First-principles data

Compound  Space group  Case  measured  Theory  Remark  Result
Ti2NbTe2Se4  #12  -  -  rVV10  -  formation energy from the elements -0.82 eV per atom
RuPtNi2Al4 intermetallic  #99  neutral platinum vacancy, 32 atoms/cell  -  GGA-PBEsol  -  DOS within ~0.4 eV of E_F 0.415 states/eV per atom
CaZn3Al  I4mm  In substituting for Zn (4-fold site), 1 in 15  -  GGA-PBEsol  -  DOS within ~0.4 eV of E_F 0.404 states/eV per atom
LaLiC2O6  #15  neutral oxygen self-interstitial, 40-atom supercell, referenced to the pure elements  -  PBEsol+D3(BJ)  doubtful: it includes the strain energy of another functional's geometry  defect formation enthalpy ΔH_f 1.29 eV
SnZnHg2S4 (tin zinc mercury sulfide)  #111  -  -  r²SCAN  doubtful: the cell and its end members may not have kept one structure  excess enthalpy over a mechanical mixture of P-43m SnHg3S4 and P-43m SnZn3S4 -6.003 meV atom⁻¹
BaCuZnAl intermetallic  #160  neutral copper vacancy, 32-atom supercell, referenced to the pure elements  -  optB88-vdW  doubtful: it includes the strain energy of another functional's geometry  defect formation enthalpy ΔH_f 0.63 eV
HgAsP  #160  -  -  MACE-MPA-0+D3(BJ) (machine-learned potential)  -  bulk elastic modulus 24 GPa
Pt  Fm-3m  (001) surface, 9.8 Å film  Pt (Fm-3m): mean surface energy = 2.49 J/m² (by extrapolating the liquid's surface tension to 0 K)  SevenNet-l3i5 (machine-learned potential)  -  specific surface energy 1.56 J m⁻²